Computed values

As measured, SiC (phase not stated) has a bulk modulus of 224 GPa. DFT (PBEsol) gives carborundum (P6_3/mmc, No. 194) a bulk modulus K of 200 GPa.
When Si0.5Ge0.5 (diamond-type random alloy, Fd-3m) is measured, the highest zone-centre phonon is 490 cm⁻¹ (film, 300 K, Raman scattering). PET-OMat-S (machine-learned potential) predicts that wurtzite SiGe (P6_3mc, No. 186) ((0001) plane strained biaxially by +2%) (remark: without LO-TO splitting) has an ω_max(Γ) of 385 cm-1.